1. Rb2Zn3(SeO3)4 (P21/c), on the r2SCAN structure: B3LYP theoretical minimum vertical gap between the valence and conduction bands 6.01 eV
2. kotoite-type trinickel diborate: DFT-r2SCAN theoretical minimum vertical gap between the valence and conduction bands 2.58 eV
3. Pb2V2O5(SeO3)2 (P-1): rev-vdW-DF2 theoretical minimum vertical gap between the valence and conduction bands 2.44 eV
4. eulytine-type bismuth orthogermanate, on the r2SCAN structure: G₀W₀@r²SCAN, plus r²SCAN's shift by spin-orbit coupling theoretical minimum vertical gap between the valence and conduction bands 5.21 eV; vs experimental value: band gap = 4.1 eV (eulytite, 298 K, approximate)
5. niobium(V) bromide (NbBr₅) (P-1): B3LYP (remark: it relaxed far from the starting structure) theoretical minimum vertical gap between the valence and conduction bands 3.07 eV
6. AgBiP2S6 (P-1), on the r2SCAN+rVV10 structure: mTASK theoretical minimum vertical gap between the valence and conduction bands 2.19 eV; vs experimental value: band gap = 1.7 eV (powder, 295 K, diffuse reflectance)
7. Tm2ZnS4 (Pnma), on the r2SCAN structure: G₀W₀@HSE06 (remark: 4f levels left out) theoretical minimum vertical gap between the valence and conduction bands 4.25 eV; vs experimental value: band gap = 3.6 eV (olivine type)
8. SrCd₂Sb₂ (P-3m1): HSE06, corrected for spin-orbit coupling theoretical minimum vertical gap between the valence and conduction bands 0.40 eV
9. foordite tin niobate, on the r2SCAN structure: DD-RSH-CAM with spin-orbit coupling theoretical minimum vertical gap between the valence and conduction bands 2.98 eV
10. perite PbBiO₂Cl: PBE0 theoretical minimum vertical gap between the valence and conduction bands 3.84 eV; vs experimental value: optical gap = 2.45 eV (at an unstated temperature, by diffuse reflectance, on a powder)
11. B1 strontium monotelluride, on the r2SCAN+rVV10 structure: LC-ωPBE theoretical minimum vertical gap between the valence and conduction bands 7.86 eV; vs experimental value: smallest direct gap = 3.6 eV (optical spectroscopy)
12. TeI4 (I41/amd), on the r2SCAN+rVV10 structure: HSE06 with spin-orbit coupling theoretical minimum vertical gap between the valence and conduction bands 1.93 eV